Simulation summary

Crystal & Space group & System & experiment & Theory & Remark & ω_max(Γ) [1/cm] \\
\hline
HfNbSi2C4 & P3m1 & under biaxial strain of -2.25% in the (0001) plane, other dimensions fixed & - & DFT (r2SCAN) & without LO-TO splitting & 855 \\
Rb4OSe & P4/mmm & - & - & DFT (r2SCAN) & without LO-TO splitting & 197 \\
ZnNbCu4 & F-43m & - & - & hybrid DFT (HSE06) & without LO-TO splitting & 355 \\
KCoTe2 & R3m & using the KCoSe2 cell parameters & - & DFT-PBEsol & without LO-TO splitting & 295 \\
CaBi2O4 & C2/m & - & - & DFT-PBEsol & without LO-TO splitting & 495 \\
Al4N3P & Cm & strained +1.5% in shear between [010] and [100] & - & DFT-PBEsol & without LO-TO splitting & 641 \\
CaHN & Pnma & - & - & DFT-PBEsol & without LO-TO splitting & 3231 \\
copper germanium sulfide (Cu2GeS3) & Imm2 & under uniaxial strain of -1.5% in the [010] direction & - & DFT-PBEsol & without LO-TO splitting & 393 \\
Y2NiZn & P4/mmm & - & - & DFT (LDA) & without LO-TO splitting & 183 \\
Lu2OSeF2 & R-3m & (11-20) in-plane biaxial strain of -1% & - & DFT-PBEsol & without LO-TO splitting & 539 \\
tetragonal silver gallium sulfide & - & - & highest zone-centre phonon = 368 cm⁻¹ (a transverse E mode) & DFT-PBEsol & without LO-TO splitting & 352 \\
BePb2SSe2 & P-3m1 & - & - & MACE-MPA-0 (machine-learned potential) & without LO-TO splitting & 292 \\
K5AuI4 & C2/m & - & - & PET-OMAD-S (machine-learned potential) & without LO-TO splitting & 118 \\
BaAg2P2 & I4/mmm & - & - & MACE-MPA-0 (machine-learned potential) & without LO-TO splitting & 349 \\
BiSbSe3 & R3m & pressurized to 3 GPa & - & r2SCAN+D3(BJ) & without LO-TO splitting & 207 \\
ordered AlP0.2As0.8 & I-4m2 & - & - & DFT-PBEsol & without LO-TO splitting & 428 \\
Nb5Pt & C2/m & - & - & hybrid DFT (HSE06) & without LO-TO splitting & 253 \\
Li2HgSnSeTe3 & Cm & under uniaxial strain of +0.8% in the [010] direction & - & DFT (r2SCAN) & without LO-TO splitting & 349 \\
HfThF8 & I-4m2 & - & - & CAM-B3LYP+SOC & without LO-TO splitting & 567 \\
Be3MgSeTe3 & R3m & -2.4% axial strain along [0001] at fixed cross-section & - & DFT (r2SCAN) & without LO-TO splitting & 553 \\
ScInSb2Te6 & R3m & - & - & rVV10 & without LO-TO splitting & 210 \\
La2PtS & R-3m & - & - & PET-OMat-S (machine-learned potential) & without LO-TO splitting & 200 \\
InAl3N3As & R3m & (0001) in-plane biaxial strain of +1.5% & - & DFT (r2SCAN) & doubtful: the k-mesh, or the interpolation on it, may be too coarse; without LO-TO splitting & 720 \\
V4NiZn & P4/mmm & - & - & DFT (r2SCAN) & without LO-TO splitting & 315 \\
RbKAuAs & P21/m & (010) in-plane biaxial strain of -1.5% & - & DFT-PBEsol & without LO-TO splitting & 214 \\
ordered MgS0.5Se0.5 & P-4m2 & - & - & DFT (r2SCAN) & without LO-TO splitting & 333 \\
Au3InSb2 & I4/mmm & strained +3.6% in shear between [100] and [001] & - & DFT-PBEsol & without LO-TO splitting & 145 \\
ordered MoGe0.5Si1.5 & Amm2 & - & - & hybrid DFT (HSE06) & without LO-TO splitting & 425 \\
Cu2InGaS4 & I-4 & under uniaxial strain of +0.75% in the [110] direction & - & DFT-PBEsol & without LO-TO splitting & 338 \\
L12 Ag3In & - & under uniaxial strain of -0.5% in the [111] direction & - & HISS & doubtful: the k-mesh, or the interpolation on it, may be too coarse; without LO-TO splitting & 149 \\
KNaOsO4 & I-4 & - & - & hybrid DFT (HSE06) & without LO-TO splitting & 931 \\
Ca2CdNi2 & Immm & - & - & DFT-PBEsol & without LO-TO splitting & 215 \\